DFT (r2SCAN) run on monoclinic Sc6Bi2SbTe3 (C2/m) finished: unit-cell parameter a = 7.279 angstrom, cell length b = 12.57 angstrom, lattice parameter c = 7.261 angstrom, theoretical density = 6.323 g/cm^3, mean nearest-neighbour distance = 2.926 angstrom, angle between the a and c axes of the conventional cell = 109.5 degrees
hybrid DFT (HSE06) run on chalcopyrite CdSnP2 (I-42d) finished: calculated electronic band gap = 1.2 eV; vs experiment: band gap 1.17 eV
MVS run on tetragonal Bi2OS2 (P4/nmm), at 2 GPa finished: calculated electronic band gap = 1.2 eV; vs experiment: Bi2OS2 (P4/nmm): optical gap 0.99 eV (from a Tauc plot that assumes a direct transition, at an unstated temperature, by diffuse reflectance, on a powder)
DFT (r2SCAN) run on monoclinic AlNi2Cu5 (C2/m) finished: density of electronic states g(E) within roughly 0.2 eV on either side of the Fermi level = 0.381 states/eV per atom
DFT (r2SCAN) run on orthorhombic ordered Mg0.75Zn0.125Cd0.125Pd (Cmmm) finished: enthalpy of formation = -0.7 eV/atom
rev-vdW-DF2 run on rhombohedral In2S2Se (R-3m) finished: mean atomic volume = 23 Å³/atom
M11 run on trigonal ScGe2SbTe5 (P3m1), +2% biaxial strain in the (0001) plane, other dimensions held finished: calculated Eg^dir = 3.970 eV
HSE03 run on TiMoInC (P63mc) finished: density of electronic states g(E) within roughly 0.2 eV on either side of the Fermi level = 0.323 states/eV per atom
EAM (force field) run on rhombohedral Fe2PtNi3 (R-3m) finished: lowest zone-centre optic mode frequency (negative when imaginary) = 74.43 1/cm
PET-OMat-S (machine-learned potential) run on CoPdAu2In (P3m1) finished: mean atomic volume = 19 Å³/atom
PET-OMat-S (machine-learned potential) run on monoclinic In2Ga3AlAs6 (P2) finished: mean atomic volume = 26 Å³/atom
HSE06+D3 run on triclinic C4Br4S3 (P-1) finished: unit-cell parameter a = 8.137 angstrom, cell length b = 8.333 angstrom, lattice parameter c = 9.155 angstrom, theoretical density = 2.787 g/cm^3, mean nearest-neighbour distance = 1.706 angstrom, smallest first-neighbour distance of bromine = 1.848 angstrom
HSE06+D3(BJ) run on VI3 (C2/m) finished: calculated electronic band gap = 1.5 eV; vs experiment: VI3 (phase not stated): band gap 0.6 eV (bulk)
PET-OMat-S (machine-learned potential) run on orthorhombic ordered NbPdGe0.5Si0.5 (Pmc2_1) finished: lowest zone-centre optic mode frequency (negative when imaginary) = 99.88 1/cm
hybrid DFT (HSE06) run on Cs3Rb2AuBiSb (R3m) finished: CBM effective mass = 0.18 m₀
hybrid DFT (HSE06) run on tetragonal YMnFeGe2 (I-4m2), +1.5% biaxial strain in the (001) plane, other dimensions held finished: calculated electronic band gap = 0.0 eV
DFT-LDA run on delafossite GaCuO2 (R-3m) finished: calculated electronic band gap = 1.0 eV; vs experiment: band gap 2.55 eV (powder, optical absorption)
DFT (PBEsol) run on monoclinic ordered Ga0.4Sc0.6N (C2/m), +3% biaxial strain in the (010) plane finished: hole eff. mass (directional harmonic avg.) = 0.476 m₀, E(ε) − E(0) = 21.16 meV/atom, half-trace of the in-plane stress tensor (compression negative) = 10.27 GPa
GFN1-xTB (tight binding) run on rhombohedral B5AlN4As2 (R3) finished: bulk modulus K = 170 GPa
hybrid DFT (HSE06) run on PtSnSe3 (P-1), C2/m order finished: calculated electronic band gap = 1.6 eV
rigid-ion Morse (force field) run on orthorhombic SnO2 (stannic oxide) (Pbca) finished: arithmetic mean of the Voigt and Reuss shear moduli = 95.20 GPa, isotropic Young's modulus in the Voigt–Reuss–Hill (VRH) scheme = 244.7 GPa, VRH Poisson's ratio = 0.285, longitudinal sound velocity vl (polycrystalline) = 6.868 km/s, polycrystalline shear wave velocity = 3.767 km/s, Debye characteristic temperature from elastic data = 539.7 K; vs experiment: SnO2 (P42/mnm): Young's modulus 263 GPa (298 K), Poisson's ratio 0.29 (single crystal, Voigt-Reuss-Hill average of ultrasonic elastic constants), transverse speed of sound 3.75 km/s (polycrystal, ultrasonic), Debye temperature 570 K; SnO2 (cassiterite (rutile structure), P42/mnm): shear modulus 101.8 GPa (298 K, isotropic average); SnO2 (rutile, P42/mnm): longitudinal speed of sound 7.02 km/s
DFT (PBEsol) run on cubic NpCo2 (Fd-3m), +2.25% biaxial strain in the (001) plane, other dimensions held finished: mean nearest-neighbour distance = 2.559 angstrom, smallest first-neighbour distance of neptunium = 2.825 angstrom, d_max from Np to its first coordination shell = 2.982 angstrom
PET-OMat-S (machine-learned potential) run on monoclinic SnGe5Se6 (P2/m) (remark: without LO-TO splitting) finished: top zone-centre optical mode = 175 1/cm
PET-MAD-S 1.6 (machine-learned potential) run on orthorhombic ordered Mg0.5Zn0.5LaGe (Immm) finished: mean atomic volume = 24 Å³/atom
DFT-LDA run on trigonal Sn4Ge2S3Te3 (P3m1) (remark: doubtful: it includes the strain energy of another functional's geometry) finished: enthalpy of formation = -0.3 eV/atom
DFT (r2SCAN) run on orthorhombic Bi2O2S (bismuth oxysulphide) (Pnnm), +1.5% biaxial strain in the (100) plane finished: CBM effective mass = 0.22 m₀
DFT (PBEsol) run on orthorhombic Cu2SnTe3 (Cmc2_1) finished: density of electronic states g(E) within roughly 0.4 eV on either side of the Fermi level = 0.332 states/eV per atom
DFT-LDA run on triclinic TeSe3O (P1), +3% biaxial strain in the (001) plane finished: calculated Eg^dir = 1.137 eV
DFT (PBEsol) run on tetragonal Be2CuAlTe4 (I-42m) finished: hole eff. mass (directional harmonic avg.) = 0.286 m₀, arithmetic mean of the Voigt and Reuss shear moduli = 31.73 GPa, isotropic Young's modulus in the Voigt–Reuss–Hill (VRH) scheme = 80.69 GPa, elastic constant C11 = 86.82 GPa, elastic constant C12 = 43.26 GPa
PBEsol+DMFT run on orthorhombic Fe5Co2Ni (Cmm2), +2% uniaxial strain along [100] finished: maximum long-time d-shell magnetic moment in the paramagnetic phase = 1.902 Bohr magnetons, instantaneous d-shell moment (maximum over sites) = 2.402 Bohr magnetons
hybrid DFT (HSE06) run on monoclinic KNiSbBr2Cl4 (C2) finished: CBM effective mass = 3.92 m₀
DFT-LDA run on rhombohedral FeBr3 (ferric bromide) (R-3), at 2 GPa finished: calculated Eg^dir = 0.376 eV